Calculated properties

Mg2AgZn (Fm-3m), neutral antisite Mg on the Ag sublattice, relative to the pure elements, supercell of 32 atoms
functional: PET-MAD-S 1.6 (machine-learned potential)
defect formation enthalpy ΔH_f: 0.61 eV

SnGeSi2O8 (Pm)
functional: DFT-PBEsol
average distance d_avg from Ge to the 6 nearest atoms: 1.893 Å
average distance d_avg from Sn to the 6 nearest atoms: 2.025 Å

boron nitride (F-43m), C on the N site, substitution level 1/27
functional: DFT-PBEsol
substitution energy: 4.73 eV

YScInN3 (P3m1)
functional: DFT-PBE
electron effective mass: 0.48 m0

lanthanum yttrium oxide (R32), neutral missing O atom (site 1 of 2), 40-atom simulation cell
functional: DFT-HSE06
computed widest DOS gap near the Fermi level E_F: 3.722 eV
computed energy gap between occupied and unoccupied states: 1.516 eV

CaZn3O4 (Amm2), N on the O site (next to 2 Ca and 2 Zn), 6.25% N doping
functional: DFT-r2SCAN
total spin moment m_s of the cell: 1 μ_B

NiCdSn2, slab model of the (10-10) surface, around 7 Å in thickness, indices relative to the ordered structure's axes, outermost Sn exchanged for Ge
functional: DFT-PBE
electron work function: 4.24 eV

chalcopyrite ZnSiP2 (I-42d), (110) surface, 9.6 Å film
functional: HSE06@PBE
computed band gap E_g: 1.67 eV
observed: bulk ZnSiP2 (I-42d): band gap 2.14 eV (124 K, pseudodirect or indirect, weak, E perpendicular to c, possibly defect-related, absorption)

LiNH2O3 (P2_1/c), 2D slab, layer count 2
functional: DFT-r2SCAN
electron affinity χ: 3.08 eV

ScInAl2N4 (Pm)
functional: MACE-MPA-0+D3(BJ) (machine-learned potential)
B_0: 155 GPa

α-iron
functional: PW91
mean density of states in a window of roughly ±0.2 eV centred on E_F: 0.993 states/eV per atom
Fermi-surface average of v_F: 3.950 10⁵ m/s
DOS spin polarization near E_F: 45.37 %
largest on-site spin moment: 2.143 μ_B
observed: ordered moment 2.2 μB (for Fe, polarized neutron diffraction)

fcc palladium, (111)-oriented surface, t_film = 15.7 Å
functional: EAM (force field)
surface energy: 1.22 J/m2
observed: Pd (fcc, Fm-3m): mean surface energy 2.1 J/m²

YScCo4B4 (P4/mmm), Hf on the Y site, substitution level 1/4
functional: MACE-MPA-0 (machine-learned potential)
substitution energy: 0.08 eV

NaO3Br (P2_13)
functional: DFT-r2SCAN
remark: doubtful
formation energy from the elements: -0.68 eV atom⁻¹
observed: formation enthalpy -343 kJ/mol, or -0.711 eV/atom

Ti3Cu2Al (Pmmn)
functional: DFT (LDA)
mean density of states in a window of roughly ±0.4 eV centred on E_F: 0.645 states/eV per atom

BiSbSeTe2 (C2/m), 2D slab, layer count 2
functional: PBE+D3(BJ)
cleaving energy: 0.44 J/m2

NbP (I41md), (100) surface, 10.0 Å film
functional: DFT-PBE
remark: doubtful: it includes the strain energy of another functional's geometry
surface energy: 2.64 J/m2

orthorhombic GeS (Pnma), sheet, 2 layers
functional: rev-vdW-DF2
electron affinity χ: 3.71 eV
observed: GeS (Pnma): electron affinity 4.11 eV (photoemission ionisation energy minus band gap)

Co2NiSi6 (I4/mmm), (100) surface, 5.6 Å film
functional: SevenNet-l3i5 (machine-learned potential)
surface energy: 1.55 J/m2

CoTe (P63/mmc), (11-20) surface, 5.9 Å film
functional: DFT-PBEsol
remark: doubtful: it includes the strain energy of another functional's geometry
surface energy: 0.91 J/m2

antimony telluride (R-3m), 2D slab, layer count 2
functional: RPBE+D3
valence band maximum below the vacuum level: 4.54 eV

SnSSe, 2D slab
functional: DFT-PBE
remark: doubtful
electron affinity χ: 5.12 eV

PdNiGe2 (Pmn2_1), (100)-oriented surface, t_film = 7.0 Å
functional: PET-OMAD-S (machine-learned potential)
surface energy: 1.41 J/m2

HfGa (P-6m2), (11-20)-oriented surface, t_film = 9.4 Å
functional: DFT-r2SCAN
electron work function: 3.12 eV